{"compound": "Sc4N2SbTe", "space_group": "P-6m2", "method": "DFT-r2SCAN", "remark": "doubtful", "phonon-induced electrical resistivity in the c direction at room temperature [μΩ·cm]": 355.2}
{"compound": "S₃Sn₂Sr", "space_group": "P-3m1", "method": "DFT-PBEsol", "incompressibility [GPa]": 59}
{"compound": "Al₃AuCa₃Si₂", "space_group": "P-62m", "method": "DFT-r2SCAN", "remark": "doubtful", "electronic DOS in a window of about ±0.2 eV centered on the Fermi energy [states/eV per atom]": 0.160}
{"compound": "Cd2SnSiAs4", "space_group": "I-42m", "system": "+2.4% uniaxial strain along [100]", "method": "BEEF-vdW", "volume [Å3/atom]": 27.8}
{"compound": "Cd₂Mg₂S₅Zn", "space_group": "Imm2", "method": "DFT-PBEsol", "static dielectric constant ε0": 8.3}
{"compound": "CsRbNa2BrCl3", "space_group": "Cm", "method": "PET-MAD-S 1.6 (machine-learned potential)", "Voigt–Reuss–Hill shear modulus [GPa]": 8.83, "VRH Young's modulus [GPa]": 22.72, "isotropic Poisson ratio (VRH)": 0.286, "speed of sound (longitudinal, polycrystalline) [km/s]": 3.176, "S-wave velocity of the polycrystalline material [km/s]": 1.738, "Debye temperature derived from elastic moduli [K]": 181.8}
{"compound": "BaCu₂Rh", "space_group": "R-3m", "method": "DFT-PBEsol", "product of resistivity and electron mean free path, averaged over directions [10⁻¹⁶ Ω m²]": 15.72, "product of resistivity and electron mean free path in the ab plane [10⁻¹⁶ Ω m²]": 11.79, "ρλ figure of merit for c-axis transport [10⁻¹⁶ Ω m²]": 46.97, "isotropic Poisson ratio (VRH)": 0.343}
{"compound": "MgGa2SeSTe2", "space_group": "P1", "method": "RS-DDH", "theoretical band gap [eV]": 2.48}
{"compound": "As₂Ga₆P₃Sb", "space_group": "Cm", "method": "DFT-r2SCAN", "directional harmonic mean hole mass ⟨1/mh*⟩⁻¹ [mₑ]": 0.195, "formation energy referenced to the Cm phases of Ga₂PAs and Ga₂PSb [meV atom⁻¹]": 13.98}
{"compound": "BiSeBr", "space_group": "P63mc", "system": "+1.5% biaxial strain in the (0001) plane", "method": "PET-MAD-S 1.6+D3(BJ) (machine-learned potential)", "strain energy [meV atom⁻¹]": 2.490, "mean in-plane normal stress in the tension-positive convention [GPa]": 0.833}
{"compound": "Be₃HgS₂Se₂", "space_group": "Pmm2", "method": "evGW0@r²SCAN", "theoretical band gap [eV]": 2.74}
{"compound": "Hf3TaPd2", "space_group": "P4mm", "system": "on the lattice of Hf3ZrPd2", "method": "DFT-r2SCAN", "electronic DOS in a window of about ±0.2 eV centered on the Fermi energy [states/eV per atom]": 0.648, "direction-averaged ωp [eV]": 3.600, "intraband plasma frequency ωp (E ∥ ab) [eV]": 4.059, "bare c-axis plasma frequency ωp,c [eV]": 2.438, "product of resistivity and electron mean free path, averaged over directions [10⁻¹⁶ Ω m²]": 17.05, "product of resistivity and electron mean free path in the ab plane [10⁻¹⁶ Ω m²]": 13.69}
{"compound": "SnS2", "space_group": "Pnnm", "experiment": "SnS2 (P-3m1): highest zone-centre phonon = 339 cm⁻¹ (single crystal, room-temperature far-infrared reflectivity)", "method": "optB88-vdW", "remark": "without LO-TO splitting", "ω_max(Γ) [cm⁻¹]": 433}
{"compound": "In2Al4N3As3", "space_group": "P3m1", "method": "DFT-PBEsol", "elastic stiffness coefficient c33 [GPa]": 186.9, "elastic stiffness coefficient c44 [GPa]": 30.47, "isotropic Poisson ratio (VRH)": 0.328, "speed of sound (longitudinal, polycrystalline) [km/s]": 5.551, "S-wave velocity of the polycrystalline material [km/s]": 2.809, "Debye temperature derived from elastic moduli [K]": 359.0}
{"compound": "Al₆Ga₂Ni", "space_group": "P-62m", "method": "r²SCAN-L", "heat of formation [eV/atom]": -0.15}
{"compound": "AgTiZr", "space_group": "I4mm", "system": "[100] axis strained uniaxially by +2%", "method": "DFT-HSE06", "remark": "without LO-TO splitting", "ω_max(Γ) [cm⁻¹]": 260}